Calculated properties

[r2SCAN meta-GGA] In2Al2PAs3 (Cm) (remark: without LO-TO splitting): highest phonon wavenumber at q = 0 (without LO–TO splitting) = 367 cm^-1
[rVV10] WMoSSe3 (P3m1) (remark: without LO-TO splitting): highest phonon wavenumber at q = 0 (without LO–TO splitting) = 410 cm^-1
[DFT (PBEsol)] Ag2SbAlSe4 (I-4) (remark: without LO-TO splitting): highest phonon wavenumber at q = 0 (without LO–TO splitting) = 326 cm^-1
[PET-OMAD-S (machine-learned potential)] BaMgCd (P-6m2), on the lattice of BaMgAg (remark: without LO-TO splitting): highest phonon wavenumber at q = 0 (without LO–TO splitting) = 226 cm^-1
[r2SCAN meta-GGA] TaCr2SiC4 (P3m1), at 4.5 GPa (remark: without LO-TO splitting): highest phonon wavenumber at q = 0 (without LO–TO splitting) = 745 cm^-1
[DFT-LDA] CuAgHgSnS4 (I-4), +2.25% biaxial strain in the (001) plane (remark: without LO-TO splitting): highest phonon wavenumber at q = 0 (without LO–TO splitting) = 325 cm^-1
[r2SCAN meta-GGA] monoclinic tungsten diphosphide, +3% uniaxial strain along [100], other dimensions held (remark: without LO-TO splitting): highest phonon wavenumber at q = 0 (without LO–TO splitting) = 441 cm^-1; vs experiment: unstrained WP2 (C2/m): highest zone-centre phonon = 508 cm⁻¹ (single crystal, Raman scattering)
[rVV10] bismuth selenobromide (P63mc), +2.25% biaxial strain in the (0001) plane, other dimensions held (remark: without LO-TO splitting): highest phonon wavenumber at q = 0 (without LO–TO splitting) = 169 cm^-1; vs experiment: BiSeBr (Pnma): highest zone-centre phonon = 180 cm⁻¹ (film, Raman)
[N12] VGeP (I4mm) (remark: without LO-TO splitting): highest phonon wavenumber at q = 0 (without LO–TO splitting) = 333 cm^-1
[DFT (PBEsol)] CdN6 (C2), +2.4% uniaxial strain along [100] (remark: without LO-TO splitting): highest phonon wavenumber at q = 0 (without LO–TO splitting) = 2171 cm^-1
[PET-OMat-S (machine-learned potential)] dicobalt silicide (Fm-3m), +2% biaxial strain in the (001) plane (remark: without LO-TO splitting): highest phonon wavenumber at q = 0 (without LO–TO splitting) = 403 cm^-1
[HISS] RuGe (P6/mmm), on the lattice of FeGe (remark: without LO-TO splitting): highest phonon wavenumber at q = 0 (without LO–TO splitting) = 358 cm^-1